{"compound": "LaSb2O4I", "space_group": "P4/mmm", "method": "mBEEF", "computed minimum direct energy gap [eV]": 1.405}
{"compound": "NbCo4Al", "space_group": "F-43m", "method": "r2SCAN meta-GGA", "E_form [eV atom⁻¹]": -0.08}
{"compound": "Y2O2Se", "space_group": "P-3m1", "method": "DFT (PBEsol)", "computed minimum direct energy gap [eV]": 2.381}
{"compound": "Ti3Fe2Zn", "space_group": "P4/mmm", "system": "under 5 GPa pressure", "method": "SevenNet-l3i5 (machine-learned potential)", "atomic volume [A^3/atom]": 13.3}
{"compound": "CdCu", "space_group": "P4/mmm", "method": "AM05", "DOS near E_F (about ±0.2 eV) [states/eV per atom]": 0.253, "⟨v_F⟩ [10⁵ m/s]": 13.77}
{"compound": "InCu", "space_group": "P6_3/mmc", "system": "under 10 GPa pressure", "method": "AM05", "DOS near E_F (about ±0.2 eV) [states/eV per atom]": 0.415, "⟨v_F⟩ [10⁵ m/s]": 10.66}
{"compound": "AlB4P4Sb", "space_group": "I-4", "method": "DFT-LDA", "computed E_g [eV]": 1.01}
{"compound": "rutile MoO2", "method": "DFT-LDA", "computed E_g [eV]": 0.00}
{"compound": "MgSnO3", "space_group": "R32", "method": "PBEsol+D3(BJ)", "remark": "doubtful: it includes the strain energy of another functional's geometry", "E_form [eV atom⁻¹]": -2.21}
{"compound": "Ga5P2AsSb2", "space_group": "R3m", "method": "DFT (PBEsol)", "atomic volume [A^3/atom]": 23.9}
{"compound": "BaMg2AgZn", "space_group": "I4mm", "method": "AM05", "E_form [eV atom⁻¹]": -0.14}
{"compound": "ZnTe", "space_group": "F-43m", "system": "+1.5% uniaxial strain along [111], other dimensions held", "method": "CAM-B3LYP", "computed E_g [eV]": 4.61, "observed": "unstrained ZnTe (F-43m): band gap = 2.26 eV"}
{"compound": "NaBaLaWO6", "space_group": "F-43m", "method": "DFT (PBEsol)", "atomic volume [A^3/atom]": 15.5}
{"compound": "Sn3As4", "space_group": "I-43d", "method": "DFT-LDA", "remark": "doubtful: it includes the strain energy of another functional's geometry", "E_form [eV atom⁻¹]": 0.15}
{"compound": "Zr2TaNbO8F2", "space_group": "P2", "system": "+2.25% biaxial strain in the (001) plane, other dimensions held", "method": "HSE06 hybrid DFT", "lowest zone-center optical phonon frequency (negative if imaginary) [1/cm]": 97.71}
{"compound": "CaB2HfO6", "space_group": "R-3c", "system": "-2.4% biaxial strain in the (0001) plane", "method": "r2SCAN meta-GGA", "strain perpendicular to the (0001) plane [%]": 2.484}
{"compound": "RhPt5", "space_group": "P2/m", "method": "HSE06 hybrid DFT", "atomic volume [A^3/atom]": 14.9}
{"compound": "CdBe4S2Se3", "space_group": "Imm2", "system": "+3% [010] uniaxial strain, lateral dimensions fixed", "method": "r2SCAN meta-GGA", "remark": "without LO-TO splitting", "highest-frequency Γ mode without LO–TO splitting [1/cm]": 580}
{"compound": "NaLi3B2F10", "space_group": "C2/m", "system": "under biaxial strain of +1% in the (001) plane, other dimensions fixed", "method": "HSE06 hybrid DFT", "computed minimum direct energy gap [eV]": 9.540, "elastic strain energy [meV atom⁻¹]": 0.719, "average in-plane stress (tensile positive) [GPa]": 1.032}
{"compound": "YLu2F3Br6", "space_group": "C2/m", "system": "+1% axial strain in the [001] direction", "method": "HSE06+D3(BJ)", "computed minimum direct energy gap [eV]": 4.977, "elastic strain energy [meV atom⁻¹]": 0.315, "uniaxial stress (tension positive) [GPa]": 0.377}
{"compound": "CaBi2TiO6", "space_group": "R3", "system": "under 6 GPa pressure", "method": "r2SCAN meta-GGA", "ε_s": 36.6}
{"compound": "Li2Ga2Se3Te", "space_group": "C2", "system": "-2% biaxial strain parallel to (010)", "method": "r2SCAN meta-GGA", "d_max from Li to its first coordination shell [Å]": 2.727, "strain perpendicular to the (010) plane [%]": 2.068}
{"compound": "rocksalt YN", "system": "+0.5% biaxial strain parallel to (001)", "method": "vdW-DF", "elastic strain energy [meV atom⁻¹]": 0.756, "average in-plane stress (tensile positive) [GPa]": 1.511}
{"compound": "TiTa4Mo", "space_group": "C2/m", "system": "+0.75% axial strain in the [100] direction", "method": "r²SCAN+D3(BJ)-ATM+SOC", "DOS near E_F (about ±0.2 eV) [states/eV per atom]": 1.219, "elastic strain energy [meV atom⁻¹]": 0.545, "uniaxial stress (tension positive) [GPa]": 1.320}